Simulation summary

Formula	Space group	Case	measured	Theory	Remark	Result
Ag3Te	Pm-3m	Pb substituting for Ag, 1 in 24	-	MS-PBEl	-	density of states N(E) averaged over approximately EF ± 0.4 eV 0.223 states/eV per atom
Ag7Sn3	#12	-	-	HSE06 hybrid DFT	-	enthalpy of formation 0.0 eV/atom
double perovskite La2O6PtZn	-	(0 1 0) slab, film 8.6 angstroms in thickness	-	r²SCAN+D3(BJ)	-	ionisation energy 5.4 eV
SrPo	Fm-3m	(001) surface, 16.9 Å film	-	HSE06 hybrid DFT	-	E_vac − E_CBM 2.4 eV
S4TaW	#160	-	-	r²SCAN+SOC	-	density of states N(E) averaged over approximately EF ± 0.4 eV 0.320 states/eV per atom
MgZn2O3	C2221	-	MgZn2O3 (alloy, P63mc): band gap = 3.99 eV (film, optical transmission)	evGW0@PBEsol	-	computed largest eigenvalue gap in the neighborhood of the Fermi level 3.166 eV; computed E_gap (HOMO-LUMO) 3.166 eV
LaNi8Y3	#8	neutral vacant Ni site (site 1 of 4), 36-atom supercell, referenced to the pure elements	-	HSE06 hybrid DFT	doubtful: it includes the strain energy of another functional's geometry	defect formation energy 1.4 eV
Ir8W	#139	(0 0 1) slab, film 3.8 angstroms in thickness	-	DFT (PBEsol)	-	work function Φ 5.6 eV
AuCaGaIn	#36	-	-	DFT-LDA	-	density of states N(E) averaged over approximately EF ± 0.2 eV 0.330 states/eV per atom
Al3Ti4	#176	(0001) slab, film 11.2 angstroms in thickness	-	HSE06 hybrid DFT	-	density of states N(E) averaged over approximately EF ± 0.2 eV 0.553 states/eV per atom
niobium diselenide	#194	Si replacing Se (site 2 of 2), 1 out of 32	-	r²SCAN+D3(BJ)	-	a-axis lattice constant 3.493 Å; c lattice constant 24.88 Å; mean distance between the dopant and its 3 nearest neighbours 2.498 Å; volume change per atom 0.856 %
Pd5TeY	#123	Gd replacing Y, 1 out of 4	-	DFT (PBEsol)	-	a-axis lattice constant 4.124 Å; c lattice constant 7.341 Å; mean distance between the dopant and its 12 nearest neighbours 2.891 Å; volume change per atom 0.184 %
Bi2InPd6	#189	-	-	HSE12s	-	computed E_gap 0.0 eV
ordered Mg0.2Cd0.2Zn0.6O	#8	neutral vacant Zn site (site 2 of 3), 30-atom host supercell	-	DFT (PBEsol)	-	cell spin magnetic moment 1.962 μB; highest spin moment of any atom 0.222 μB
Li2OsCl6	R-3	-	-	rVV10	without LO-TO splitting	ω_max(Γ) 326 cm⁻¹
alpha-diniobium carbide	#62	-	-	r²SCAN+D3(BJ)-ATM	-	density of states N(E) averaged over approximately EF ± 0.4 eV 0.376 states/eV per atom